rhombohedral BiEr₂Te (R3̄m, rhombohedral) by WC -> net spin moment 1.2 μB per atom
orthorhombic CoCaOS (Cmc2₁, orthorhombic), applied [010]–[100] shear of +4.5% by HISS -> net spin moment 0.0 μB per atom
trigonal CoP₂O₆ (P3̄1m, trigonal) by LDA (remark: not the ground state) -> net spin moment 0.3 μB per atom
tetragonal PtFe (P4/mmm, tetragonal), with the lattice vectors of TaPt by PBEsol+SOC -> net spin moment 1.7 μB per atom [lab value: unstrained PtFe (P4/mmm): net moment 1.7 μB/atom]
hexagonal SnCrO₂ (P6₃/mmc, hexagonal), biaxial ε∥ = +1.5%, (112̄0) plane by PBEsol -> net spin moment 0.7 μB per atom
rhombohedral MoCdF₆ (R3̄, rhombohedral), with the lattice vectors of ZnMoF₆ by PBEsol -> net spin moment 0.2 μB per atom
trigonal VSnHf₂Se₈ (P3m1, trigonal) by rVV10 -> net spin moment 0.1 μB per atom
tetragonal InTiY₂N (P4/mmm, tetragonal), with the lattice vectors of Y₂HfInN by HSE12s -> net spin moment 0.4 μB per atom